DFT results

Q: What does MS2 give for a 2D sheet of molybdenum(IV) selenide (biaxial in-plane strain ε = +2.25%)?
A: The ionization energy is 5.6 eV.

Q: What does PET-OMat-S+D3(BJ) (machine-learned potential) give for HfGeSn$_3$S$_5$Se$_5$ (P3m1, No. 156) (remark: without LO-TO splitting)?
A: The highest optical phonon frequency at Γ is 342 cm^-1.

Task: estimate the SevenNet-l3i5 (machine-learned potential) result for AuCuSn$_2$ (Pmma, No. 51).
Answer: atomic volume 22 A^3/atom

Task: estimate the DFT-PBE result for ordered InAs$_{0.5}$Sb$_{0.5}$ (R3m, No. 160) (+1% uniaxial deformation along [1$\bar{1}$00]).
Answer: E$_{strain}$ 0.450 meV/atom and axial stress under uniaxial loading (tensile positive) 0.476 GPa

Q: What does DFT-PBE give for Ti$_3$VO$_8$ (Cm, No. 8) (ε$_{biax}$ = -1.5% in the (001) plane, all other strains zero)?
A: The magnetization M is 0.1 μ_B/atom.

Task: estimate the PET-OMat-S (machine-learned potential) result for ordered In$_{0.25}$Al$_{0.75}$ (Cmmm, No. 65) (remark: doubtful: it relaxed to a cell whose proportions differ from the given one's by over 8%).
Answer: atomic volume 19 A^3/atom

Task: estimate the PW91 result for CrZn3As2Cl2 (Cmm2) (+6.75% shear strain between [010] and [001]).
Answer: density of states N(E) averaged over approximately E$_F$ ± 0.2 eV 0.230 states/eV per atom, spin polarisation near the Fermi level 94.63 % and largest single-site spin moment (m$_{max}$) 3.691 Bohr magnetons

Task: estimate the DFT-PBE result for BaPbAsI (Pmm2, No. 25) (remark: without LO-TO splitting).
Answer: highest optical phonon frequency at Γ 162 cm^-1

Task: estimate the DFT-PBE result for Hf$_2$TiN$_3$ (I4/mmm, No. 139) (+4.5% shear deformation between [110] and [001]).
Answer: nearest-neighbor distance averaged over all atoms 2.186 angstrom, shortest Hf–X distance (X in the first shell) 2.143 angstrom and longest center-to-vertex distance in the Hf coordination polyhedron 2.327 angstrom

Q: What does rigid-ion Morse (force field) give for CaMnO$_2$ (C2/m, No. 12) (biaxially strained by -1.6% in the (001) plane)?
A: The E$_{strain}$ is 4.218 meV/atom and the average in-plane stress (σ$_{xx}$ + σ$_{yy}$)/2 (tensile > 0) is -3.517 GPa.

Q: What does DFT (LDA) give for Hf3ZrS6Se2 (Pm) (+4.5% biaxial strain in the (001) plane, other dimensions held)?
A: The electron effective mass m* is 0.57 m0.

Task: estimate the DFT-PBEsol result for MgHf (R$\bar{3}$m, No. 166) (remark: without LO-TO splitting).
Answer: highest optical phonon frequency at Γ 230 cm^-1

Q: What does rev-vdW-DF2 give for AuPb2Sn2 (Ccc2) (+1% biaxial strain in the (001) plane)?
A: The computed bandgap energy is 0.0 eV.

Q: What does DFT-PBE give for Nb2Si (P-3m1) (remark: doubtful: it includes the strain energy of another functional's geometry)?
A: The heat of formation is -0.1 eV per atom.

Q: What does DFT-PBEsol give for Sc2LuAlO6 (P-6m2) (-1.5% uniaxial strain along [0001])?
A: The electron effective mass m* is 0.60 m0.

Q: What does DFT-HSE06 give for AlGaN2 (P3m1) (on the lattice of AlInN2)?
A: The computed smallest direct gap is 2.639 eV.

Q: What does r2SCAN+rVV10 give for Pt$_2$GePb (Pmn2$_1$, No. 31) (remark: doubtful: it includes the strain energy of another functional's geometry)?
A: The heat of formation is -0.3 eV per atom.

Task: estimate the PET-OMAD-S (machine-learned potential) result for Ta$_3$WC$_4$ (R$\bar{3}$m, No. 166) (under 10 GPa).
Answer: atomic volume 10 A^3/atom

Q: What does DFT-PBEsol give for NbVO5 (Cm) (+1.6% biaxial strain in the (001) plane)?
A: The mean electronic dielectric constant ε$_∞$ is 5.961 and the orientationally averaged refractive index in the long-wavelength limit is 2.442.

Q: What does rSCAN give for a 2D sheet of zirconium(IV) telluride (biaxial in-plane strain ε = -0.75%)?
A: The computed bandgap energy is 0.0 eV.

Q: What does DFT-PBE give for Si$_8$Ge$_3$C$_3$Sn$_2$ (P3m1, No. 156) (-1% uniaxial deformation along [0001])?
A: The density of states N(E) averaged over approximately E$_F$ ± 0.4 eV is 0.196 states/eV per atom, the E$_{strain}$ is 1.030 meV/atom and the axial stress under uniaxial loading (tensile positive) is -1.849 GPa.

Q: What does MACE-MPA-0 (machine-learned potential) give for KScZr2O6 (Amm2)?
A: The bulk modulus is 121 GPa.

Q: What does r2SCAN+D4 give for chalcopyrite silver indium ditelluride?
A: The heat of formation is -0.4 eV per atom.
As measured, AgInTe2 (I-42d) has a formation enthalpy of -115.1 kJ/mol (powder, 298 K, solid-state EMF at 420-489 K).

Task: estimate the LAK result for Mg3Zn5Te8 (Pm) (remark: doubtful: it includes the strain energy of another functional's geometry).
Answer: heat of formation -0.7 eV per atom